Computed values

| compound | space group | case | expt. | method | remark | basal-plane ρ$_e$-ph at 300 K [uOhm cm] | 300 K lattice-scattering resistivity along c [uOhm cm] | EPC constant λ | electron mean free path at 300 K [nm] |
|---|---|---|---|---|---|---|---|---|---|
| AlB2-type MgB2 | P6/mmm | - | resistivity = 9.6 μΩ cm (polycrystal, 300 K), electron–phonon coupling constant = 0.9 (by McMillan's formula, from measured Tc and average phonon energy, mu* = 0.1 assumed) | DFT (r2SCAN) | - | 6.639 | 6.168 | 0.684 | 18.52 |
| rutile-type iridium(IV) oxide | - | - | resistivity = 28 μΩ cm (rutile, single crystal, in the basal plane, 300 K, resistivity), resistivity = 49 μΩ cm (rutile, single crystal, along c, 300 K, resistivity) | DFT (r2SCAN) | - | 7.435 | 12.46 | 0.168 | 15.40 |
| B2 CoAl | Pm-3m | -1% uniaxial strain along [001] | unstrained CoAl (Pm-3m): resistivity = 14 μΩ cm (295 K); unstrained CoAl (Pm-3m): resistivity = 16.6 μΩ cm | DFT (PBEsol) | - | 3.749 | 3.872 | 0.064 | 63.86 |
| MoTaC$_2$ | P$\bar{3}$m1, #164 | on the lattice of MoVC2 | - | DFT (r2SCAN) | - | 26.54 | 27.19 | 0.780 | 3.432 |
| alpha-zirconium | - | - | resistivity = 42.1 μΩ cm (α, hcp, 293 K), resistivity = 40 μΩ cm (α hcp), electron–phonon coupling constant = 0.41 (hcp, by McMillan's formula, Coulomb pseudopotential taken as 0.13) | DFT (PBEsol) | - | 53.97 | 43.94 | 0.733 | 3.066 |
| WCu$_2$Pt | P4/mmm, #123 | - | - | DFT (PBEsol) | doubtful | 53.58 | 137.4 | 1.560 | 1.279 |
| Li$_2$PdH$_2$ | I4/mmm, #139 | - | - | DFT (PBEsol) | - | 7.495 | 96.21 | 0.160 | 33.62 |
| metallic silver | - | -0.75% biaxial strain in the (001) plane | unstrained Ag (Fm-3m): resistivity = 1.6 μΩ cm (bulk), electron–phonon coupling constant = 0.13 (recommended thermodynamic lambda) | DFT (r2SCAN) | doubtful: the k-mesh, or the interpolation on it, may be too coarse | 1.772 | 1.786 | 0.140 | 49.42 |